Calculated properties

r²SCAN run on D03 Fe3Co [Fm-3m] finished: net magnetization = 2.43 Bohr magnetons per atom [observed: Fe0.75Co0.25 (alloy, Im-3m): saturation moment per atom 2.45 μB (magnetization)]
LDA run on Mg-Ga compound Mg5Ga2 [No. 72] finished: bulk modulus B = 51 GPa
r²SCAN run on CrP (chromium phosphide) [No. 62] finished: ΔE_f = -0.57 eV/atom [observed: formation enthalpy -0.5529 eV/atom (298 K, relative to red phosphorus)]
r2SCAN, with independent particles run on Ti4N5 [I4/m] finished: extinction coefficient κ of the film at a wavelength of 365 nm = 1.76, n (film, λ = 365 nm) = 2.94
r2SCAN+rVV10 run on Bi3InTe4 (bismuth indium telluride) [No. 166] finished: ΔE_f = -0.25 eV/atom
HSE06 run on Mg2Ga2Te5 (magnesium gallium telluride) [No. 164] finished: volume = 31.1 Å³/atom
r²SCAN run on GdI2Br [No. 12] finished: volume = 45.1 Å³/atom
r²SCAN run on Hf3Al3C (hafnium aluminum carbide) [No. 227] finished: shear modulus G = 90 GPa, E-modulus = 224 GPa
r²SCAN run on Mg2Te3O8 [No. 15] finished: r2SCAN-BTE κ_l ∥ a at 300 K = 3.39 W m⁻¹ K⁻¹, b-axis lattice thermal conductivity at 300 K from the Boltzmann transport equation with r2SCAN = 2.79 W m⁻¹ K⁻¹, lattice thermal conductivity κ_L in the c direction at 300 K from the phonon BTE with the r2SCAN functional = 3.67 W m⁻¹ K⁻¹, phonon mean free path at 50% cumulative lattice thermal conductivity at 300 K (BTE, r2SCAN) = 29.6 nm, average lattice thermal conductivity κ_L at 300 K without isotope scattering (Boltzmann transport equation, r2SCAN) = 3.25 W m⁻¹ K⁻¹, four-phonon scattering rate of heat-carrying phonons normalized to their total rate at 300 K (Boltzmann equation, r2SCAN functional) = 6.7 %
r²SCAN run on MgTi4N5 (magnesium titanium nitride) [No. 12] finished: intrinsic (phonon-limited) resistivity along the easy transport direction at 300 K = 32.79 μΩ·cm, resistivity anisotropy ρ_max/ρ_min = 1.35, phonon contribution to the resistivity at 77 K (Ziman formula, r2SCAN meta-GGA) = 2.93 μΩ·cm, r2SCAN relative temperature coefficient of the electron-phonon resistivity, d(ln ρ)/dT, at 300 K = 0.442 % per K, Drude mean free time of electrons at 300 K from the r2SCAN functional = 5.8 fs, plasma energy ħω_p (r2SCAN) = 4.68 eV
r²SCAN run on WC-type ZrSe finished: shear modulus G = 77 GPa, E-modulus = 193 GPa
r²SCAN run on MgZn4O5 (magnesium zinc oxide) [No. 156] finished: max. k_t² = 10.7 %, d_33,max = 13.2 pC/N, maximum longitudinal piezoelectric stress coefficient = 1.37 C m⁻², maximum e31,f = 1.34 C m⁻², highest longitudinal piezoelectric g constant = 128.7 mV m/N, (e31,f²/ε)_max = 21.1 GPa
Boltzmann equation in r2SCAN run on perovskite LuLaO3 finished: wave-like tunneling fraction of the lattice thermal conductivity at 300 K from the Boltzmann transport equation with r2SCAN = 16.40 %, max-to-min anisotropy ratio of the phonon thermal conductivity at 300 K from r²SCAN BTE calculations = 1.04, worst-direction phonon thermal conductivity k_ph at 300 K (Boltzmann transport, r2SCAN) = 2.76 W m⁻¹ K⁻¹, r2SCAN Boltzmann-equation mean phonon linewidth relative to frequency at 300 K = 4.08 %, avg. lattice thermal conductivity (LTC) at 300 K with the r2SCAN meta-GGA = 2.81 W m⁻¹ K⁻¹
r2SCAN+rVV10 run on Dy2CdTe4 [Fd-3m], (100) surface finished: surface energy γ = 0.50 J/m^2
r²SCAN run on Sc2Ti3Si4 [P21/c] finished: ΔE_f = -0.87 eV/atom
Boltzmann equation in the hybrid HSE06, with Rh's mass set to 45 run on NiRhTeO6 [P42nm], temperature: 300, mass of: Rh, mass: 45.0 (remark: without scattering by spins) finished: b-axis lattice thermal conductivity κ_lat at 300 K with mass substitution on one element (HSE06, phonon BTE) = 26.26 W m⁻¹ K⁻¹, κ_ph parallel to c at 300 K from the Peierls–Boltzmann equation at the HSE06 level, with one element assigned a different mass = 32.39 W m⁻¹ K⁻¹
Boltzmann equation in the hybrid HSE06 run on ScV2O6 (scandium vanadium oxide) [No. 14], temperature: 300, grain: 50 (remark: without scattering by spins) finished: average lattice thermal conductivity at 300 K from the Boltzmann transport equation (HSE06) = 4.15 W m⁻¹ K⁻¹, LTC in the most thermally resistive direction at 300 K from the phonon Boltzmann equation at the HSE06 level = 3.42 W m⁻¹ K⁻¹, κ_L,max/κ_L,min at 300 K (HSE06, BTE) = 1.49, isotropically averaged κ_ph for 50 nm grains at 300 K at the HSE06 level = 3.2 W m⁻¹ K⁻¹
r²SCAN run on Y3P2Se [No. 164] finished: ΔE_f = -2.01 eV/atom
r²SCAN run on V-Sn compound V3Sn [No. 63], spin-restricted finished: volume = 15.3 Å³/atom [observed: V3Sn (Pm-3n): volume 15.39 Å³/atom (diffraction)]
r²SCAN run on Th3UN6 [R-3], (21-34) surface finished: ionisation energy = 3.18 eV
r²SCAN run on GeSi3 [No. 115] finished: ΔE_f = 0.01 eV/atom
r²SCAN run on VFeCo4Ga2 [R-3m] finished: mean Co 2p3/2 core-level shift due to screening = -0.26 eV
HSE06 run on MgHgCd2Se4 (magnesium mercury cadmium selenide) [No. 121] finished: a-axis lattice thermal conductivity at 300 K (BTE, HSE06) = 2.52 W m⁻¹ K⁻¹, κ_ph,b (300 K, HSE06 BTE) = 2.52 W m⁻¹ K⁻¹, κ_L,c (300 K, BTE, HSE06) = 2.40 W m⁻¹ K⁻¹, MFP below which phonons contribute 50% of κ_lat at 300 K (HSE06, BTE) = 136.4 nm, average isotopically pure lattice thermal conductivity at 300 K (BTE, HSE06) = 2.50 W m⁻¹ K⁻¹, relative weight of the four-phonon channel in the scattering of phonons that carry heat, from HSE06-based Boltzmann transport at 300 K = 25.1 %
r2SCAN+rVV10 run on In4As3P [No. 215] finished: ΔE_f = -0.35 eV/atom
r2SCAN+rVV10 run on InGa2As3 (indium gallium arsenide) [No. 9] finished: r2SCAN-BTE κ_l ∥ a at 300 K = 17.93 W m⁻¹ K⁻¹, b-axis lattice thermal conductivity at 300 K from the Boltzmann transport equation with r2SCAN = 16.05 W m⁻¹ K⁻¹, lattice thermal conductivity κ_L in the c direction at 300 K from the phonon BTE with the r2SCAN functional = 16.58 W m⁻¹ K⁻¹, phonon mean free path at 50% cumulative lattice thermal conductivity at 300 K (BTE, r2SCAN) = 270.6 nm, average lattice thermal conductivity κ_L at 300 K without isotope scattering (Boltzmann transport equation, r2SCAN) = 16.97 W m⁻¹ K⁻¹, four-phonon scattering rate of heat-carrying phonons normalized to their total rate at 300 K (Boltzmann equation, r2SCAN functional) = 9.7 %
r²SCAN run on TaAu4 [I4/m] finished: width of the photon-energy interval showing hyperbolic behaviour = 0.00 eV, C* = 3, L* colour parameter = 75, color coordinate a* = 3, CIELAB b* = 0.0, minimum plasma frequency over polarization directions = 4.15 eV
DD-r2SCANH with spin-orbit coupling run on TlY3O6 (thallium yttrium oxide) [No. 148] finished: theoretical E_g = 4.59 eV
r²SCAN run on MgZn7O8 (magnesium zinc oxide) [No. 156] finished: ΔE_f = -1.79 eV/atom
r2SCAN+rVV10 run on BiSc3Te2 (bismuth scandium telluride) [No. 164] finished: ΔE_f = -1.15 eV/atom
HSE06 run on Bi2W3O12 (bismuth tungsten oxide) [No. 14] finished: theoretical E_g = 4.45 eV
Meep, on r2SCAN run on FeIr6Ga5 [Immm] finished: dense-line contrast of the mask = 99.3 %, two-pitch best-focus delta of the mask = 7.8 nm
r²SCAN run on GaNb3O9 [Pmma] finished: volume = 12.1 Å³/atom